First-principles data

| compound | space group | case | experimental value | method | remark | result |
|---|---|---|---|---|---|---|
| ScYAlN3 | P3m1 | (11-20) slab, 9.5 Å thick film | - | DFT (PBE) | - | electron affinity (EA) 2.2 eV |
| CdI2-type MgBr2 | - | tellurium dopant on a bromine site, -0.5% (0001) epitaxial strain, dopant fraction 1/18 | - | r2SCAN+D4 | doubtful: it includes the strain energy of another functional's geometry | energy of substitution 3.5 eV |
| vacancy-ordered double perovskite Cs2PbCl6 | Fm-3m | (111) slab, 6.3 Å thick film | - | PBE0@PBE | - | calculated smallest valence-to-conduction band gap at the same k-point 3.531 eV |
| MgGeBr6 | R3 | - | - | DFT (r2SCAN) | - | CBM effective mass 0.72 mₑ |
| Te | P3121 | - | volume = 34.00 Å³/atom (diffraction) | DFT (r2SCAN) | - | mean atomic volume 36 Å3/atom |
| ordered In0.5Ga0.5S0.5Se0.5 | R3m | free-standing 2D crystal, 1-layer | - | PBE+D3(BJ) | - | calculated bandgap energy 1.9 eV |
| Cu4MnCdSn2S8 | Amm2 | - | - | DFT (PBE) | - | formation energy -0.4 eV per atom |
| ordered Ta0.5Nb0.5N | P-6 | phosphorus dopant on a nitrogen site (next to 2 Nb and 3 Ta), on 1 of 18 sublattice sites | - | PET-OMAD-S (machine-learned potential) | - | energy of substitution 3.7 eV |
| MnFeCo | Fmm2 | (100) slab, 6.8 Å thick film | - | DFT (PBE) | - | net magnetization 2.2 Bohr magnetons per atom |
| ordered Cd0.5Hg0.5Se0.25Te0.75 | P3m1 | iodine dopant on a selenium site, on 1 of 4 sublattice sites | - | DFT (LDA) | doubtful: it includes the strain energy of another functional's geometry | energy of substitution -0.2 eV |
| ordered Hf0.6Zr0.4S0.6Se1.4 | P3m1 | bromine dopant on a sulfur site (site 3 of 3), on 1 of 9 sublattice sites | - | r2SCAN+D3(BJ) | doubtful: the moment doesn't fit the electron count, so bands are partly filled on this k-mesh | total magnetization of the cell 0.504 Bohr magnetons; maximum site-projected spin moment 0.064 Bohr magnetons |
| PbSb2O3S3 | Cm | tin dopant on an antimony site, on 1 of 6 sublattice sites | - | DFT (r2SCAN) | - | total magnetization of the cell 1 Bohr magnetons; maximum site-projected spin moment 0.307 Bohr magnetons |
| Cu3RhCo2Al6 | Cmmm | - | - | DFT (PBEsol) | - | density of states within about 0.4 eV of the Fermi energy 0.456 states/eV per atom; DOS spin polarization near EF -4.80 % |
| Fe2Ni | I4/mmm | (110) slab, 7.0 Å thick film | - | DFT (PBE) | - | density of states within about 0.2 eV of the Fermi energy 1.095 states/eV per atom; DOS spin polarization near EF -66.51 %; maximum site-projected spin moment 2.865 Bohr magnetons |
| BaSrTiSnO6 | I-4 | - | - | SevenNet-l3i5 (machine-learned potential) | - | Debye temperature ΘD from the average sound velocity 510.4 K |
| KF | - | (110)-oriented film, film thickness ~11 Å | - | DFT (PBEsol) | - | electron affinity (EA) 0.8 eV |